1. Pt: r2SCAN meta-GGA modulus of rigidity (Hill average) 52.51 GPa, Hill-averaged Young's modulus 148.1 GPa, elastic constant C11 335.6 GPa, elastic constant C12 244.4 GPa, elastic constant C44 57.66 GPa, ν (Hill average) 0.410 [expt.: shear modulus = 62 GPa, Young's modulus = 168 GPa (isotropic), C11 = 346.7 GPa (fcc, 298 K), C12 = 250.7 GPa (fcc, 298 K), C44 = 76.5 GPa (single crystal, 300 K), Poisson's ratio = 0.39 (298 K)]
2. InAlGa₂O₆ (space group R3, #146): MACE-MPA-0 (machine-learned potential) modulus of rigidity (Hill average) 82.62 GPa, Hill-averaged Young's modulus 215.9 GPa, elastic constant C11 331.9 GPa, elastic constant C12 152.4 GPa, elastic constant C13 108.3 GPa, elastic constant C33 285.4 GPa